1. Ba2SrCaTi4O12 (space group I4/mmm): SevenNet-0 (machine-learned potential) energy of formation -3.1 eV per atom
2. ScYN2 (space group P4/mmm): PET-OMat-S (machine-learned potential) shear modulus (Hill average) 130.3 GPa, Young's modulus (Hill average) 311.3 GPa, elastic constant C11 344.6 GPa, elastic constant C12 76.65 GPa, elastic constant C13 86.96 GPa, elastic constant C33 340.5 GPa
3. Mg2HgZnO4 (space group I4mm): DFT (LDA) (remark: doubtful: it includes the strain energy of another functional's geometry) energy relative to the P4mm order with 29% unlike pairs -3.749 meV/atom
4. GaAl4As5 (space group R3m): DFT (LDA) calculated band gap 1.3 eV
5. η-AuSn4 (space group Ccce): DFT-PBEsol volume 25 Å³ per atom [experiment: AuSn4 (Aea2): volume 24.84 Å³/atom (diffraction)]
6. HfN (space group P63/mmc): DFT-r2SCAN density 13.38 g/cm³, mean distance to the nearest neighbour 2.290 Å, lattice constant a 3.142 Å, mean distance from the Hf site to its 6 nearest neighbours 2.290 Å [experiment: HfN (fcc, Fm-3m): density 13.94 g/cm³]
7. La4Ni3O8 (space group I4/mmm), +2% equibiaxial strain in (001): revPBE largest spin moment on one atom 0.650 μB
8. WPb2 (space group P6222), -1% equibiaxial strain in (0001): DFT-PBEsol strain normal to the (0001) plane 0.850 %
9. Hf2ZrTiO8 (space group Pmm2): DFT-HSE06 calculated band gap 3.8 eV
10. tetragonal BaTiO3 (space group P4mm), +2.4% equibiaxial strain in (110): DFT-PBE (remark: doubtful) mean electron mass 0.69 electron masses [experiment: BaTiO3 (P4mm): electron mass 6.5 m_e (n-type)]
11. LiC (space group Immm), -2.25% biaxial strain in the (100) plane, other dimensions held: DFT (LDA) calculated smallest direct gap 3.391 eV
12. Al2NP (space group R3m): DFT-r2SCAN energy of formation -0.8 eV per atom
13. LaYO3 (space group P3m1): MACE-MPA-0+D3(BJ) (machine-learned potential) energy of formation -3.7 eV per atom
14. CeAu4Si2 (space group Cmmm), +3% equibiaxial strain in (100): PW91 (remark: doubtful) density of states within about 0.2 eV of the Fermi level 1.100 states/eV per atom
15. InGaAlAs3 (space group P3m1): DFT (LDA) volume 24 Å³ per atom
16. h-BN, -2.4% equibiaxial strain in (0001): rev-vdW-DF2 lattice constant a 2.450 Å, lattice constant c 6.519 Å, density 2.433 g/cm³, mean distance to the nearest neighbour 1.414 Å, shortest distance from N to its first shell of neighbours 1.414 Å, longest distance from N to its first shell of neighbours 1.414 Å [experiment: unstrained BN (hexagonal, P63/mmc): a = 2.502, c = 6.617 Å, density 2.26 g/cm³ (polycrystal, pyrolytic BN, zero porosity)]
17. ordered W0.5Mo0.5S2, 2D sheet, uniaxial strain of +0.8% parallel to the shortest primitive vector: DFT-PBEsol calculated smallest direct gap 1.784 eV
18. Sr2SnPbO6 (space group P4/mmm), at 2 GPa: PBE+D3(BJ) (remark: doubtful) density of states within about 0.2 eV of the Fermi level 0.029 states/eV per atom
19. Zn2Hg3SeTe4 (space group Imm2): DFT-r2SCAN volume 31 Å³ per atom
20. Sn2ZrGeO8 (space group Pmm2): mBJ mean electron mass 0.35 electron masses
21. In3Ga2AlP6 (space group P3m1): PET-MAD-S 1.6 (machine-learned potential) volume 23 Å³ per atom
22. CdSrCuO3 (space group Imm2): SevenNet-l3i5 (machine-learned potential) (remark: without LO-TO splitting) top optical phonon 553 cm⁻¹
23. ordered Ta0.5Nb0.5P (space group Imm2), +1.5% equibiaxial strain in (001): DFT-r2SCAN lattice constant a 3.376 Å, lattice constant b 3.381 Å, lattice constant c 33.88 Å, density 8.653 g/cm³, mean distance to the nearest neighbour 2.539 Å, shortest distance from Nb to its first shell of neighbours 2.543 Å
24. MgCdZn2S4 (space group P3m1), +0.75% equibiaxial strain in (0001): DFT-PBEsol volume 22 Å³ per atom
25. zinc-blende GaAs: DFT-PBEsol volume 23 Å³ per atom [experiment: volume 22.59 Å³/atom (diffraction)]
26. TiVO4 (space group I-4m2), initialized in the F222 phase: WC density of states within about 0.2 eV of the Fermi level 0.526 states/eV per atom, spin polarisation near the Fermi level 95.75 %, largest spin moment on one atom 0.946 μB
27. HfZrGe2O8 (space group P2), ε_biax = +1% in the (100) plane, all other strains zero: DFT-PBEsol energy relative to the unstrained cell 2.926 meV/atom, mean in-plane stress, positive in tension 3.768 GPa
28. Ca2VNbO6 (space group P21/m): PBE+U largest spin moment on one atom 1.820 μB
29. BaCuHfO4 (space group I4mm): DFT-PBEsol volume 13 Å³ per atom
30. IrNi2Cu2Al5 (space group Cm), +1% equibiaxial strain in (001): DFT-PBE longest distance from Al to its first shell of neighbours 3.139 Å, strain normal to the (001) plane -0.652 %
31. GeSi2N4 (space group R3m), uniaxially strained by +1.5% along [0001]: GFN1-xTB (tight binding) energy relative to the unstrained cell 2.600 meV/atom, uniaxial stress, positive in tension 5.842 GPa
32. CdI2, 2D sheet, both in-plane lattice constants changed by +3%: HSE06@PBE calculated band gap 3.5 eV